DFT results

Formula & Space group & System & experiment & Functional & Result \\
\hline
ordered Ge$_{0.375}$Si$_{0.625}$ & #8 & (100)-plane biaxial strain: +3% & - & r²SCAN & calculated VBM–CBM gap 0.24 eV \\
V$_{6}$SnSb & #200 & (110)-plane biaxial strain: +1% & - & PET-OMat-S (machine-learned potential) & volume per atom 15.3 Å³/atom \\
2H delafossite AgInO$_{2}$ & - & (0001)-plane biaxial strain: -1% & unstrained AgInO2 (R-3m): volume 14.63 Å³/atom (diffraction) & LDA & volume per atom 14.1 Å³/atom \\
MgLi$_{2}$SiS$_{4}$ & #31 & - & - & PET-OMat-S (machine-learned potential) & volume per atom 20.5 Å³/atom \\